Simulation summary

Within r2SCAN meta-GGA, Ba3MoO6 [C2/m] (-1% biaxial strain in the (010) plane) is found to have an a-axis lattice constant of 10.39 Å, a unit cell dimension b of 6.152 Å, a cell parameter along the c axis of 6.252 Å, a mass density of 6.006 g/cc, a mean nearest-neighbour (NN) spacing of 2.144 Å and a shortest Ba nearest-neighbour distance of 2.579 Å. HfMnTi4 [C2/m] (-3.6% biaxial strain in the (001) plane) was studied in r2SCAN meta-GGA, where its a-axis lattice constant equals 9.247 Å, its unit cell dimension b equals 4.314 Å, its cell parameter along the c axis equals 5.563 Å, its mass density equals 7.408 g/cc, its mean nearest-neighbour (NN) spacing equals 2.505 Å and its shortest Hf nearest-neighbour distance equals 2.781 Å. Al5AsP2Sb2 [R3m] (-2% biaxial strain in the (0001) plane) was studied in r2SCAN meta-GGA, where its a-axis lattice constant equals 4.013 Å, its cell parameter along the c axis equals 50.87 Å, its mass density equals 3.619 g/cc, its mean nearest-neighbour (NN) spacing equals 2.449 Å, its shortest Al nearest-neighbour distance equals 2.370 Å and its largest Al–ligand distance in the first coordination shell equals 2.653 Å. Within r2SCAN meta-GGA, Na2Pb2S3 [C2/m] (+0.75% uniaxial strain along [001]) is found to have an a-axis lattice constant of 14.03 Å, a unit cell dimension b of 4.300 Å, a cell parameter along the c axis of 7.146 Å, a mass density of 4.577 g/cc, a mean nearest-neighbour (NN) spacing of 2.686 Å and a shortest S nearest-neighbour distance of 2.671 Å. Within DFT (PBEsol), Al2GaP3 [Imm2] is found to have an a-axis lattice constant of 3.862 Å, a unit cell dimension b of 11.58 Å, a cell parameter along the c axis of 5.458 Å, a mass density of 2.946 g/cc, a mean nearest-neighbour (NN) spacing of 2.363 Å and a shortest Al nearest-neighbour distance of 2.365 Å. Si3Ti2V [Amm2] was studied in r2SCAN meta-GGA, where its a-axis lattice constant equals 3.561 Å, its unit cell dimension b equals 3.745 Å, its cell parameter along the c axis equals 12.46 Å, its mass density equals 4.614 g/cc, its mean nearest-neighbour (NN) spacing equals 2.589 Å and its shortest Ti nearest-neighbour distance equals 2.584 Å. Measurements on BrHORb2 (P21/m) find a = 6.918, b = 4.483, c = 8.85 Å (single crystal, single-crystal X-ray diffraction, on the paper's own axes). BrHORb2 [P21/m] was studied in r2SCAN meta-GGA, where its a-axis lattice constant equals 6.961 Å, its unit cell dimension b equals 4.474 Å, its cell parameter along the c axis equals 8.926 Å, its mass density equals 3.369 g/cc, its mean nearest-neighbour (NN) spacing equals 2.142 Å and its angle β between the conventional lattice vectors a and c equals 108.2 degrees. Within DFT (PBEsol), Pd2SnSr [C2/m] is found to have an a-axis lattice constant of 7.939 Å, a unit cell dimension b of 4.584 Å, a cell parameter along the c axis of 5.773 Å, a mass density of 7.464 g/cc, a mean nearest-neighbour (NN) spacing of 2.778 Å and a Sr–neighbour distance averaged over the 14 closest atoms of 3.456 Å. Experimentally, Ca2Nb2O7 (phase not stated) has a density of 4.496 g/cm³ (from XRD lattice parameters). calcium pyroniobate (Ca2Nb2O7) [C2/m] was studied in DFT (PBEsol), where its a-axis lattice constant equals 6.735 Å, its unit cell dimension b equals 9.645 Å, its cell parameter along the c axis equals 5.466 Å, its mass density equals 3.601 g/cc, its mean nearest-neighbour (NN) spacing equals 1.935 Å and its angle β between the conventional lattice vectors a and c equals 100.9 degrees. Ir3Y2Zn [R-3m] was studied in r2SCAN meta-GGA, where its a-axis lattice constant equals 5.497 Å, its cell parameter along the c axis equals 12.19 Å, its mass density equals 12.81 g/cc and its mean nearest-neighbour (NN) spacing equals 2.710 Å. Within r2SCAN meta-GGA, Mg3Zn2Se5 [I-4m2] (+1% uniaxial strain along [110]) is found to have an a-axis lattice constant of 4.127 Å, a cell parameter along the c axis of 29.20 Å, a mass density of 3.997 g/cc, a mean nearest-neighbour (NN) spacing of 2.520 Å, a shortest Se nearest-neighbour distance of 2.474 Å and a largest Se–ligand distance in the first coordination shell of 2.565 Å. CaCu2Ga2Sc [P-3m1] was studied in r2SCAN meta-GGA, where its a-axis lattice constant equals 4.304 Å, its cell parameter along the c axis equals 6.907 Å, its mass density equals 5.269 g/cc and its mean nearest-neighbour (NN) spacing equals 2.665 Å.